First-principles data

B2 AlRu by GGA-PBEsol => average DOS within approximately ±0.2 eV of the Fermi level 0.773 states/eV per atom, mean Fermi speed 5.687 10⁵ m/s, G_Hill 116.9 GPa, VRH-averaged elastic modulus E 298.0 GPa, c11 342.0 GPa, c12 159.8 GPa [expt.: shear modulus = 106 GPa (polycrystal, experimental column of Table 8), Young's modulus = 271 GPa (polycrystal, experimental column of Table 8)]
TiMoC [I41md] by r2SCAN meta-GGA => average DOS within approximately ±0.2 eV of the Fermi level 0.621 states/eV per atom, G_Hill 73.81 GPa, VRH-averaged elastic modulus E 197.5 GPa, c11 434.3 GPa, c12 141.6 GPa, c13 112.2 GPa